IrInF6 in #166
functional: DFT (r2SCAN)
cell volume per atom: 18.2 Å³ per atom

YGaF6 in #225
functional: DFT (LDA)
remark: without LO-TO splitting
top zone-centre optical mode: 671 cm⁻¹

NbRu2In in #225
functional: r2SCAN-L
cell volume per atom: 16.2 Å³ per atom

MoRh in #65
functional: DFT (r2SCAN)
ΔHf: -0.11 eV/atom

C2I4O2Pt2 in #15, under 2 GPa pressure
functional: rVV10
calculated band gap: 1.25 eV

MnFe2Ni8 in #12, uniaxial strain ε = +3.6% along [100]
functional: DFT (PBEsol)
total magnetic moment per atom: 1.21 μ_B/atom

YPd5Al2 in #139, under 15 GPa pressure
functional: DFT (r2SCAN)
cell volume per atom: 14.5 Å³ per atom

ScGe2BiTe5 in #156, -3% (0001) biaxial strain
functional: B1WC
calculated minimum vertical band gap: 1.272 eV

Ta2Ni7 in #12
functional: SevenNet-l3i5 (machine-learned potential)
K0: 222 GPa

HAlSeO5 in #15
functional: hybrid DFT (HSE06)
CBM effective mass: 0.51 m₀

β-AgAlO2, uniaxial strain ε = +0.5% along [010]
functional: hybrid DFT (HSE06)
threshold energy for strong absorption (10 per micrometer): 4.999 eV
reflectance (589 nm): 9.355 %
n(589 nm): 1.881
589 nm extinction coefficient: 0.000
n(193 nm): 2.103
193 nm extinction coefficient: 0.483

In6AlAs6P in R3m
functional: SOGGA
ΔHf: -0.17 eV/atom

RbNa2MnO4 in #82, cell parameters taken from RbNa2ReO4
functional: DFT (r2SCAN)
total magnetic moment per atom: 0.25 μ_B/atom

EuNi2In2 in #12
functional: hybrid DFT (HSE06)
calculated band gap: 0.00 eV

LaAlTeSe in #6, uniaxial strain ε = -0.75% along [010]
functional: DFT (r2SCAN)
calculated band gap: 0.53 eV

Pb2SiC in #160
functional: hybrid DFT (HSE06)
remark: without LO-TO splitting
top zone-centre optical mode: 801 cm⁻¹

C3S8 in #2
functional: optPBE-vdW
cell volume per atom: 21.7 Å³ per atom
measured: volume 20.98 Å³/atom (diffraction)

BeCu2PbS4 in #121
functional: mBEEF
remark: doubtful: it includes the strain energy of another functional's geometry
ΔHf: -0.46 eV/atom

ZrTaCrC in #187
functional: DFT (r2SCAN)
cell volume per atom: 14.9 Å³ per atom

ZrPtO4 in #109
functional: DFT (PBEsol)
calculated band gap: 1.03 eV

CsScS2 in #194, under 1.5 GPa pressure
functional: DFT (r2SCAN)
cell volume per atom: 25.2 Å³ per atom

C54 TiGe2 in Fddd, -3% uniaxial strain along [010]
functional: optB88-vdW
calculated band gap: 0.00 eV
measured: unstrained TiGe2 (Fddd): band gap 0 eV (metallic, no gap)

NiVO4 in #74, +2.4% biaxial (001) strain at constant perpendicular cell length
functional: hybrid DFT (HSE06)
largest single-site spin moment (m_max): 0.984 μB

InAl4P4As in Imm2
functional: hybrid DFT (HSE06)
calculated minimum vertical band gap: 1.976 eV